Computed values

At the WC level, a neutral Zr-on-Ga antisite in ZrFeRhGa (space group F-43m) (32-atom cell) shows an electronic density of states near the Fermi level (within about 0.4 eV) of 0.472 states/eV per atom.
At the LDA level, monoclinic platinum ditelluride (PtTe<sub>2</sub>) (space group C2/m) shows an electronic density of states near the Fermi level (within about 0.2 eV) of 0.329 states/eV per atom and a ⟨v<sub>F</sub>⟩ of 4.966 10⁵ m/s.
According to r2SCAN, Cu-site Pb in orthorhombic CuLaBaS<sub>3</sub> (space group Pnma) (1 out of 8) has an energy of substitution of 2.93 eV.
At the EAM (force field) level, Fe5CoPt4 (space group Pmmm) shows an incompressibility of 193 GPa.
Measurements on Nb6.5Ni6.5 (alloy, R-3m) find a formation enthalpy of -293.8 kJ/mol (calorimetry). According to HSE06, tetragonal NiNb (space group P4/mmm) (remark: doubtful: it includes the strain energy of another functional's geometry) has a formation energy of -0.07 eV per atom.
According to BEEF-vdW, Mg-site Au in tetragonal magnesium acetylide (MgC<sub>2</sub>) (space group P4<sub>2</sub>/mnm) (12.5% Au-doped) has a net spin magnetic moment per cell of 0.956 Bohr magnetons and a highest spin moment of any atom of 0.396 Bohr magnetons.
At the r2SCAN level, Pb substituting for Sb in Na2ScSbTe4 (space group P2/m) (1 in 4) shows an energy of substitution of -0.23 eV.
At the PBEsol level, hexagonal InPdU(10-10) surface (space group P-62m) (6.2-Å-thick slab) shows an avg. NN distance r<sub>NN</sub> of 2.768 angstrom, a film thickness measured between the outermost atomic centers of 4.640 angstrom and a separation of the closest pair of atoms of 2.712 angstrom.
At the HSE06 level, K3BiAs6Se12 (space group P-3) shows a calculated maximum gap around the Fermi energy of 2.152 eV and a calculated energy of the lowest unoccupied state relative to the highest occupied state of 2.152 eV.
According to HSE06, a neutral Pt-on-Zn antisite in Ti3Pt2PdZn2Al (space group Amm2) (27-atom cell) has an electronic density of states near the Fermi level (within about 0.4 eV) of 0.506 states/eV per atom.
According to GAM, S substituting for N in Zr2TiMo3N6 (space group P312) (1 in 18) (remark: doubtful: it includes the strain energy of another functional's geometry) has an energy of substitution of 0.81 eV.
At the r2SCAN+D3(BJ) level, the (100) surface of CaAg2SiSe4 (space group I222) (7.0 Å film) (remark: doubtful: the cells may differ in a second way, such as a distortion that only some of them made, so their differences needn't come from the stated change) shows a calculated electronic band gap of 1.71 eV.
At the PBEsol level, a neutral Bi vacancy in tetragonal Bi<sub>2</sub>InSr (space group P4/mmm) (simulation box of 32 atoms) shows an electronic density of states near the Fermi level (within about 0.4 eV) of 0.468 states/eV per atom.
At the HSE06 level, tetragonal BiGaPt<sub>2</sub>Zr<sub>2</sub> (space group I-42d) shows an electron effective mass of 0.73 m_0.
At the PBEsol level, a neutral P vacancy in tetragonal MnLaNP (space group P4/nmm) (simulation box of 32 atoms) shows an average outward displacement of the defect's nearest neighbors of 0.132 angstrom and a largest atomic shift in the host crystal of 0.132 angstrom.
According to OFR2, a neutral Mg vacancy in rhombohedral Ga<sub>5</sub>Mg (space group R32) (24-atom cell, Ga-rich growth conditions) (remark: doubtful: it includes the strain energy of another functional's geometry) has a defect formation energy of 0.84 eV.
According to SevenNet-0 (machine-learned potential), CsBr3 (space group Pnma) has a cell volume per atom of 42.9 Å^3/atom.
According to r2SCAN+SOC, Y-site Ca in tetragonal AlGa<sub>5</sub>Y (space group P4/mmm) (25% Ca-doped) has an electronic density of states near the Fermi level (within about 0.4 eV) of 0.342 states/eV per atom.
According to PBEsol, yttrium orthoaluminate perovskite(0 0 1) surface (10.3-Å-thick slab) has a CBM depth below vacuum of 2.49 eV.
According to HSEsol, cubic Zn<sub>2</sub>IrTa (space group F-43m) has a calculated maximum gap around the Fermi energy of 0.452 eV and a calculated energy of the lowest unoccupied state relative to the highest occupied state of 0.452 eV.
According to MGGAC, a neutral Br vacancy in tetragonal ordered LiCl<sub>0.5</sub>Br<sub>0.5</sub> (space group P-4m2) (simulation box of 32 atoms) has a net spin magnetic moment per cell of 1.004 Bohr magnetons and a highest spin moment of any atom of 0.006 Bohr magnetons.
According to PBEsol+D3, a (001) film of CsAgCl2 (about 11 Å thick, with Cu for the outermost Ag) has a CBM depth below vacuum of 2.11 eV.
According to r2SCAN, tetragonal MgBa<sub>8</sub> (space group I4/mmm) has an electronic density of states near the Fermi level (within about 0.4 eV) of 1.375 states/eV per atom.
According to r2SCAN+SOC, a sheet of Zr3TaSe8 has an electronic density of states near the Fermi level (within about 0.4 eV) of 0.312 states/eV per atom.